Within r²SCAN+rVV10, Hf2NbS5Te [P3m1, no. 156] is found to have a bulk modulus of 37 GPa.
RbBeP [P6_3/mmc, no. 194] was studied in r2SCAN meta-GGA, where its bulk modulus equals 47 GPa.
Within PET-OMat-S (machine-learned potential), NbNi2Al [P4/mmm, no. 123] (same cell size and shape as NbPd2Al) is found to have a bulk modulus of 83 GPa.
Pd6NiBi [P4/mmm, no. 123] was studied in DFT (PBEsol), where its bulk modulus equals 173 GPa.
CuAg [Pmma, no. 51] was studied in DFT (PBEsol), where its bulk modulus equals 136 GPa.
Within MACE-MPA-0 (machine-learned potential), ordered Ta2.5Nb2.5Mn [Pmm2, no. 25] (Pmm2 ordering, 52% unlike pairs) is found to have a bulk modulus of 192 GPa.
Within PET-MAD-S 1.6 (machine-learned potential), Cs3H2F [Immm, no. 71] is found to have a bulk modulus of 12 GPa.
Sr2CoPO6 [Fm-3m] was studied in PET-OMat-S (machine-learned potential), where its bulk modulus equals 131 GPa.
Sc8AsP3S4 [R-3m] was studied in DFT (PBEsol), where its bulk modulus equals 103 GPa.
Within PET-OMat-S (machine-learned potential), MgZr2N [C2/m, no. 12] (remark: doubtful) is found to have a bulk modulus of 83 GPa.
Within DFT (PBEsol), V2Rh2GaAl [P-6m2] is found to have a bulk modulus of 202 GPa.
Within PET-OMAD-S (machine-learned potential), Y4Al3N7 [R3m, no. 160] is found to have a bulk modulus of 184 GPa.
Within PET-MAD-S 1.6 (machine-learned potential), kesterite-type Cu2HgSnSe4 is found to have a bulk modulus of 57 GPa.
C4H24Cl2N8NiO8Se4 [P-1, no. 2] was studied in rVV10, where its bulk modulus equals 20 GPa.
ordered Cd0.2Zn0.8S0.4Se0.6 [I-4m2, no. 119] was studied in PET-OMat-S (machine-learned potential), where its bulk modulus equals 58 GPa.
AgCu2BiSe4 [I-42m, no. 121] was studied in DFT (PBEsol), where its bulk modulus equals 63 GPa.
Within SevenNet-0 (machine-learned potential), ScCuS2 [R-3m, no. 166] is found to have a bulk modulus of 62 GPa.
Y2PdZnO6 [R-3, no. 148] was studied in DFT (PBEsol), where its bulk modulus equals 119 GPa.
zirconium germanate (ZrGeO4) [Cmmm, no. 65] was studied in SevenNet-0 (machine-learned potential), where its bulk modulus equals 196 GPa. In the lab, ZrGeO4 (I41/a) shows a bulk modulus of 238 GPa (high-pressure angle-dispersive powder X-ray diffraction).
Ti2Fe2Rh2SiAl [P-4m2] (on the lattice of Ti2Fe2Rh2GaAl) was studied in DFT (PBEsol), where its bulk modulus equals 208 GPa.
NaScPb2O6 [R3, no. 146] was studied in SevenNet-l3i5+D3(BJ) (machine-learned potential), where its bulk modulus equals 105 GPa.
BaSiSe3 [C2/m, no. 12] was studied in DFT (PBEsol), where its bulk modulus equals 29 GPa.
SrSb4O6Br2 [I4/mmm] was studied in rVV10, where its bulk modulus equals 48 GPa.
Within PET-OMat-S (machine-learned potential), Mo3Re5 [P4/mmm, no. 123] is found to have a bulk modulus of 302 GPa.